Calculated properties

| compound | symmetry | system | method | result | experiment |
|---|---|---|---|---|---|
| beta-Li3PO4 | - | S substituting for O (site 2 of 3), 1 in 16 | HSE06@PBE | computed maximum gap around the Fermi energy 6.356 eV; computed E_gap (HOMO-LUMO) 6.356 eV | undoped Li3PO4 (Pnma): optical gap 8.16 eV (single crystal, 293 K, optical absorption edge at K = 100 cm-1) |
| rhombohedral Na2Li2TeSe(11-20) | #160 | 9.4 Å film | DFT (PBEsol) | average nearest-neighbor distance ⟨dNN⟩ 2.704 Å; distance between the top and bottom atomic planes of the slab 7.862 Å; minimum interatomic distance 2.512 Å | - |